Simulation summary

Compound & Space group & Case & experiment & Functional & Remark & Result \\
\hline
MnP-type IrSi & Pnma & - & formation enthalpy -133.89 kJ/mol & BEEF-vdW, with its ensemble's spread & - & formation energy -0.66 eV per atom \\
ZrIr & Pm-3m & - & a = 3.318 Å (B2) & MS2 & - & lattice constant a 3.276 Å \\
bismuthinite (Bi2S3) & - & geometry: r2SCAN-rVV10 & band gap 1.3 eV (direct) & evGW0 & - & calculated band gap 2.02 eV \\
CuN3 & I41/a, tetragonal & - & formation enthalpy 0.723 eV/atom (298 K, azide) & vdW-DF2 & - & formation energy 0.58 eV per atom \\
InTi2C & P63/mmc, hexagonal & - & - & BEEF-vdW & without LO-TO splitting & highest zone-center phonon 619 cm⁻¹ \\
NbS2Cl2 & C2/m, monoclinic & - & a = 6.278, b = 11.091, c = 6.693 Å (crystal structure determination, on the paper's own axes) & r²SCAN0 & - & lattice constant a 6.299 Å; lattice constant b 11.059 Å; lattice constant c 7.043 Å; cell angle β 110.86 degrees \\
Ni3V2O8 & Cmce & - & - & r2SCAN meta-GGA & - & magnetic moment 0.15 μB per atom \\
xenotime ErPO4 & - & - & highest zone-centre phonon 1060 cm⁻¹ (single crystal, 295 K, polarised Raman scattering) & PBEsol, harmonic, on the crystal relaxed again in that & without LO-TO splitting & highest zone-center phonon 1045 cm⁻¹ \\